First-principles data

crystal & symmetry & system & method & remark & result & experimental value \\
\hline
monoclinic Na₂Li₂PbO₄ & No. 5 & - & r2SCAN & the crystal is unstable & energy to give off O2 2.82 eV per molecule & - \\
cubic HgF₂ & - & - & G0W0 with spin-orbit coupling & - & computed band gap 3.28 eV & - \\
tetragonal Fe₄SiO₅(PO₄)F & No. 119 & - & r2SCAN+U & - & volume 11.6 Å³ per atom & - \\
perovskite KMgF₃ & - & - & r2SCAN & - & density 3.17 g/cm³; energy above competing phases -24 meV/atom; cohesive energy 4.62 eV/atom & density 3.2 g/cm³ \\
monoclinic Li₂CrF₄ & No. 12 & - & r2SCAN+U & - & largest atomic moment 2.84 μB; magnetisation 0.00 T; lead of parallel spins over the best other order -276 meV per magnetic atom & - \\
NaMnO2 & P4/mmm & - & r2SCAN+U & - & volume 11.3 Å³ per atom & NaMnO2 (C2/m): volume 10.70 Å³/atom (diffraction) \\
orthorhombic CsAlSeI₂ & No. 71 & - & r2SCAN+rVV10 & - & net moment 0.00 μB per atom & - \\
cubic Cr₃AlC & No. 221 & - & r2SCAN & - & largest atomic moment 1.98 μB; magnetisation 1.33 T; size of the spin polarisation at Fermi level 24 %; lead of parallel spins over the best other order 6 meV per magnetic atom & - \\
tetragonal Rb₂MnF₄ & No. 139 & - & r2SCAN & - & density 4.05 g/cm³; energy above competing phases -4 meV/atom; cohesive energy 4.15 eV/atom & density 3.95 g/cm³ (K2NiF4 type, 293 K, pycnometry) \\
trigonal YFeSbO₆ & No. 149 & - & r2SCAN+U & - & bulk modulus 151 GPa & - \\
tetragonal Pd₂Ga & No. 139 & compare: structure & RPBE against the same structure & - & energy in RPBE above the lower structure in its try's report 70 meV per atom & - \\
tetragonal AgCdF₄ & No. 140 & - & r2SCAN & - & volume 13.3 Å³ per atom & - \\